formula  symmetry  system  theory  remark  volume [Å³/atom]  measured
BaFeO3  Pm-3m  -0.75% isotropic strain within the (001) plane  BEEF-vdW  -  12.5  unstrained BaFeO3 (R3m): volume = 13.08 Å³/atom (293 K, diffraction)
CdIn2SiN4  I-42m  -  r2SCAN  -  13.6  -
D022 VNi3  I4/mmm  -  r2SCAN+rVV10  -  10.8  volume = 11.14 Å³/atom (diffraction)
Cs2ZnGeTe4  I-42m  -  r2SCAN+SOC  -  38.0  -
CrCuAl  P4/nmm  -  BEEF-vdW  -  12.7  -
HfZn  P4/nmm  -  HISS  -  18.5  -
ZnPb2Se3  P-3m1  -  HSE06  -  25.6  -
aluminum antimonide  P63/mmc  -  HSEsol  -  22.7  AlSb (F-43m): volume = 28.86 Å³/atom (diffraction)
MgIn2ZnF6  Fm-3m  -  GAM  -  14.8  -
MnCoPtNi  P-1  -  PBEsol  -  11.9  -
ZnTlAs3O6  R3  -  MACE-MPA-0 (machine-learned potential)  -  19.0  -
LiPbSb  F-43m  -  r2SCAN  -  31.8  -
Zn2TiPbO6  R3  -  WC  -  11.3  -
Au3Sn6BiSb2  C2/m  +0.75% strain applied along the [001] axis  r2SCAN  -  26.1  -
sodium yttrium sulfide  I41/amd  -  PBEsol  -  21.6  NaYS2 (R-3m): volume = 22.49 Å³/atom (302 K, diffraction)
SrCaPd2Au8  Imm2  -  r2SCAN  -  20.4  -
FrAuSe  Cmcm  -  r2SCAN  -  42.0  -
MgZn2O3  I4/mmm  P = 6 GPa  PBEsol  -  9.3  -
Hg3Ga3SbAs2Te3  Cm  -  PBEsol  doubtful: it relaxed to a cell whose proportions differ from the given one's by over 8%  29.1  -
Mg2Si  Fm-3m  +2.4% uniaxial strain along [001]  WC  -  21.5  unstrained Mg2Si (Fm-3m): volume = 21.22 Å³/atom (diffraction)
LiTlZrF6  P312  -  AM05  -  17.6  -
NbTa2W3  P4/mmm  -  r2SCAN+SOC  -  16.8  -
Ge2Sn2SSe3  Pmm2  -  MACE-MPA-0 (machine-learned potential)  -  25.0  -
Sn3Ge5  Cm  +1% isotropic strain within the (001) plane  r2SCAN  -  27.6  -
SrPt3Ag2  P6/mmm  -  AM05  -  19.0  -
cubic silicon nitride  -  -  sX-LDA  -  7.9  Si3N4 (P63/m): volume = 10.39 Å³/atom (200 K, diffraction)
TiZr2Si2  P4/mbm  -  BLYP  -  18.4  -
Ga2S2Se  Cc  -1% biaxial strain in the (001) plane  LDA  -  21.5  -
Mo2MnS2Se4  P3m1  -  r2SCAN+rVV10  not the ground state  20.4  -
HgMg4S5  I-4m2  -  SCAN+rVV10  -  22.9  -
Ti2FeIr2NiAl2  P-4m2  -  HSEsol  -  13.0  -
Zr3Si3N8  R-3m  -  optB86b-vdW  -  11.0  -